AM05 run on Al2GeSiO7 (Cm) finished: volume = 10.5 Å³ per atom
DFT-LDA run on Pd3Bi2Se2 (C2/m), -1% biaxial strain in the (100) plane finished: volume = 20.9 Å³ per atom
PET-OMat-S (machine-learned potential) run on cubic La3YAl4O12 (Im-3m), at p = 6 GPa finished: volume = 10.5 Å³ per atom
PET-OMat-S (machine-learned potential) run on Ta3Nb3C2N4 (Pm), -0.5% biaxial strain in the (010) plane finished: volume = 11.8 Å³ per atom
MACE-MPA-0 (machine-learned potential) run on BaSrRu2O6 (Amm2), +1% uniaxial strain along [001] finished: volume = 13.2 Å³ per atom
PBE+U run on orthorhombic Ca4Fe6WO16 (Fmm2) finished: volume = 17.6 Å³ per atom
DFT (PBE) run on tetragonal SrPbTi2O6 (P4/mmm), (001)-plane biaxial strain: -0.5% finished: volume = 12.3 Å³ per atom
MACE-MPA-0 (machine-learned potential) run on orthorhombic InS (Pnnm) (remark: doubtful: it relaxed to a cell whose proportions differ from the given one's by over 8%) finished: volume = 24.9 Å³ per atom [experiment: volume 23.29 Å³/atom (diffraction)]
DFT (PBEsol) run on tetragonal InPb4Te5 (I4/mmm) finished: volume = 32.7 Å³ per atom
DFT (PBEsol) run on Ba2FeMoSe6 (I4/m) (remark: doubtful) finished: volume = 24.6 Å³ per atom
PET-OMat-S (machine-learned potential) run on hcp Ta finished: volume = 18.8 Å³ per atom [experiment: Ta (P-421m): volume 18.44 Å³/atom (295 K, diffraction)]
rev-vdW-DF2 run on GeBiSb3Te7 (P3m1) finished: volume = 32.0 Å³ per atom
r2SCAN meta-GGA run on L10 TiGa (P4/mmm), (001)-plane biaxial strain: -2.4% finished: volume = 15.1 Å³ per atom
PBE+D3(BJ) run on cubic ordered InSb0.25P0.75 (P-43m) finished: volume = 28.0 Å³ per atom
DFT (PBEsol) run on cubic Nb6TlIn (Pm-3) finished: volume = 18.2 Å³ per atom
DFT (PBEsol) run on trigonal ordered Si0.5Ge0.5 (P3m1), (0001)-plane biaxial strain: +1.2% finished: volume = 21.9 Å³ per atom